Calculated properties

SevenNet-l3i5 (machine-learned potential) predicts that NaCuAs (space group P6₃/mmc, #194) has a compression modulus of 42 GPa.
PET-OMat-S (machine-learned potential) predicts that In₄P₂AsSb (space group Amm2, #38) has a compression modulus of 48 GPa.
rev-vdW-DF2 predicts that CuSnO2 (space group P4mm) has a compression modulus of 36 GPa.
LAK predicts that Mg3Sb2 (space group P-3m1) has a compression modulus of 43 GPa. As measured, Mg3Sb2 (P-3m1) has a bulk modulus of 36.4 GPa (resonant ultrasound spectroscopy).
PBE+SOC gives HfC (hafnium carbide) (space group Fm3̄m, #225) (on the lattice of TaC) a compression modulus of 359 GPa. In experiments on unstrained HfC (Fm-3m), the bulk modulus is 242 GPa (room-temperature experiment of Brown et al. 1966).
PET-OMat-S (machine-learned potential) gives SiC (silicon carbide) (space group P6̄m2, #187) a compression modulus of 181 GPa. In the lab, SiC (phase not stated) shows a bulk modulus of 213 GPa (ceramic).
GGA-PBEsol gives CdHg₄Te₅ (space group Imm2, #44) a compression modulus of 42 GPa.
EAM (force field) predicts that alpha-cobalt (space group P6₃/mmc, #194) has a compression modulus of 189 GPa. Measurements on it find a bulk modulus of 191.4 GPa (300 K).
SevenNet-0 (machine-learned potential) gives IrPdNi2Si4 (space group Pm) (remark: doubtful: it relaxed to a cell whose proportions differ from the given one's by over 8%) a compression modulus of 161 GPa.
PET-OMAD-S (machine-learned potential) predicts that SnSi9 (space group Imm2) has a compression modulus of 81 GPa.
MACE-MPA-0 (machine-learned potential) gives Cd₂SnSiN₄ (space group Pc, #7) a compression modulus of 133 GPa.
PET-MAD-S 1.6 (machine-learned potential) predicts that VWSi₂ (space group Pmmm, #47) has a compression modulus of 197 GPa.
SevenNet-0 (machine-learned potential) predicts that TaNbO4 (space group Cmmm) has a compression modulus of 215 GPa.
GGA-PBEsol gives InGaN₂ (space group P3m1, #156) a compression modulus of 154 GPa.
GGA-PBE gives LaBiAl₂O₆ (space group P4/mmm, #123) a compression modulus of 191 GPa.
PET-OMat-S (machine-learned potential) gives TaNbCN (space group P3m1, #156) a compression modulus of 215 GPa.
GFN1-xTB (tight binding) gives InGa₂BAs₄ (space group P3m1, #156) a compression modulus of 73 GPa.
PET-OMat-S (machine-learned potential) gives Sn₂PbSi (space group Pmm2, #25) a compression modulus of 38 GPa.
MACE-MPA-0 (machine-learned potential) predicts that half-Heusler ScAuSn has a compression modulus of 82 GPa.
GGA-PBEsol predicts that WSi (space group Cmmm) has a compression modulus of 235 GPa.
WC predicts that Pb₂OS (space group R3̄m, #166) has a compression modulus of 81 GPa.
PET-OMat-S (machine-learned potential) gives Ti₃Cr₃Al₂C₄ (space group P3m1, #156) a compression modulus of 166 GPa.
PET-MAD-S 1.6 (machine-learned potential) predicts that SbVC₂ (space group P6₃mc, #186) has a compression modulus of 152 GPa.
SevenNet-0 (machine-learned potential) gives cinnabar HgTe (space group P3121) a compression modulus of 23 GPa. Experiment gives HgTe (zincblende, F-43m) a bulk modulus of 44 GPa.
MACE-MPA-0 (machine-learned potential) predicts that Zr₂CP (space group P4/mmm, #123) has a compression modulus of 154 GPa.
Stillinger-Weber (force field) gives ZnHgSTe (space group R3m, #160) a compression modulus of 65 GPa.
SevenNet-0 (machine-learned potential) gives TaNb2MoCo8 (space group P3m1) a compression modulus of 223 GPa.
GGA-PBE predicts that CdHgSSe (space group P3m1) has a compression modulus of 47 GPa.
PET-OMat-S (machine-learned potential) predicts that HfTaSiGe (space group Pmn2₁, #31) has a compression modulus of 138 GPa.
GGA-PBE predicts that rock-salt yttrium phosphide has a compression modulus of 86 GPa.
PET-OMat-S (machine-learned potential) predicts that Cu₄InBi (space group F4̄3m, #216) has a compression modulus of 90 GPa.
GGA-PBE predicts that vacancy-ordered double perovskite cesium hafnium chloride has a compression modulus of 9 GPa.